Calculated properties

| Crystal | Symmetry | Case | Functional | Remark | Lattice thermal conductivity along the c axis at 300 K [W/(m K)] | experimental value |
|---|---|---|---|---|---|---|
| CsMg4As3 | P4/mmm | - | DFT (PBEsol) | doubtful: two programs disagree under PBEsol | 0.655 | - |
| NiPt$_3$Zr$_4$Ge$_4$ | R3m | - | DFT (PBEsol) | doubtful | 6.919 | - |
| Li$_2$AgAsS$_4$ | I$\bar{4}$2m | - | DFT (r2SCAN) | doubtful | 1.445 | - |
| AlIn$_3$P$_2$As$_2$ | R3m | - | DFT (PBEsol) | doubtful | 12.57 | - |
| 1T-SnSe2 | P-3m1 | at 4 GPa | r²SCAN+D3(BJ) | doubtful | 3.319 | SnSe2 (P-3m1) at ambient pressure: thermal conductivity = 0.9 W/(m K) (single crystal, along c, 300 K, laser flash) |
| CdZnTe$_2$ | P$\bar{4}$m2 | - | DFT (r2SCAN) | doubtful: two programs disagree under PBEsol | 5.645 | Cd0.5Zn0.5Te (alloy, F-43m): thermal conductivity = 2.473 W/(m K) (295 K, photopyroelectric diffusivity and effusivity) |
| Ge$_5$SiN$_8$ | R$\bar{3}$m | - | DFT (PBEsol) | doubtful | 49.06 | - |
| Ti$_2$Si$_3$C$_5$ | R3m | - | DFT (PBEsol) | doubtful | 27.45 | - |
| h-BN | - | P = 4 GPa | rev-vdW-DF2 | doubtful | 19.96 | BN (hexagonal, P63/mmc) at ambient pressure: thermal conductivity = 3 W/(m K) (along c, approximate value) |
| AlIn$_3$As$_4$ | P3m1 | - | DFT (PBEsol) | doubtful | 12.07 | - |
| Zn$_3$Cd$_2$S$_3$Te$_2$ | R3m | - | DFT (r2SCAN) | doubtful: two programs disagree under PBEsol | 2.180 | - |
| InAl4P2As3 | R3m | - | DFT (r2SCAN) | doubtful | 10.43 | - |
| B$_2$NSb | I$\bar{4}$2d | - | DFT (r2SCAN) | doubtful | 21.67 | - |
| Hg$_3$S$_2$Se | P31m | - | DFT (PBEsol) | doubtful | 0.969 | - |
| ZnBeTe$_2$ | P$\bar{4}$m2 | - | DFT (r2SCAN) | - | 17.44 | - |
| InGa4P5 | R3m | - | DFT (r2SCAN) | doubtful | 28.82 | - |
| 3R-WS$_2$ | R3m | [1$\bar{1}$00]–[11$\bar{2}$0] shear strain: +1.5% | r²SCAN+D3(BJ) | doubtful: two programs disagree under rev-vdW-DF2 | 3.467 | unstrained WS2 (P63/mmc): thermal conductivity = 1.7 W/(m K) (along c, 295 K) |
| Cd$_3$Be$_3$S$_5$Se | P3m1 | - | DFT (PBEsol) | doubtful | 2.057 | - |
| ZrPbO$_3$ | R$\bar{3}$ | - | DFT (PBEsol) | doubtful | 1.054 | ZrPbO3 (Pbam): thermal conductivity = 0.0136 W/(cm K) (ceramic, 345.2 K, 74.5% dense, measured in vacuum) |
| ZrHf$_3$O$_8$ | P$\bar{4}$m2 | - | DFT (PBEsol) | doubtful | 2.874 | - |
| GeSi$_3$ | P$\bar{4}$m2 | P = 1 GPa | DFT (PBEsol) | doubtful: two programs disagree under PBEsol | 65.50 | Si0.75Ge0.25 (alloy, amorphous): thermal conductivity = 0.76 W/(m K) (298 K, cross-plane, sputtered film) |
| Ga$_3$PAs$_2$ | I$\bar{4}$m2 | - | DFT (PBEsol) | doubtful: two programs disagree under PBEsol | 25.22 | - |
| layered NbLiO$_2$ | - | - | DFT (PBEsol) | doubtful: two programs disagree under PBEsol | 5.101 | - |
| Al$_2$GaIn$_2$Sb$_5$ | R3m | - | DFT (r2SCAN) | doubtful: two programs disagree under PBEsol | 9.224 | - |
| WSeS | P-6m2 | 2 + 2 superlattice | r²SCAN+D3(BJ) | doubtful: two programs disagree under rVV10 | 1.776 | - |
| Y$_2$O$_2$Te | I4/mmm | P = 2.5 GPa | DFT (PBEsol) | doubtful | 3.748 | - |
| beta-cristobalite-type GeO$_2$ | I$\bar{4}$2d | - | DFT (r2SCAN) | doubtful: two programs disagree under PBEsol | 8.399 | GeO2 (P42/mnm): thermal conductivity = 52.9 W/(m K) (film, 1100 nm, along c, 300 K, time-domain thermoreflectance) |
| Ga$_5$P$_2$Sb$_3$ | R3m | - | DFT (r2SCAN) | doubtful | 13.68 | - |
| Al$_4$CdP$_4$Se | R3m | - | DFT (PBEsol) | doubtful | 4.069 | - |
| delafossite ScCuO2 | R-3m | -2.4% uniaxial strain along [0001] | DFT (PBEsol) | doubtful: two programs disagree under PBEsol | 8.706 | - |
| α-PtO$_2$ | P6$_3$mc | (0001) biaxial strain, ε = -1% | r²SCAN+D3(BJ) | doubtful | 3.660 | - |
| BeGeSb$_2$ | I$\bar{4}$2d | - | DFT (r2SCAN) | doubtful | 37.17 | - |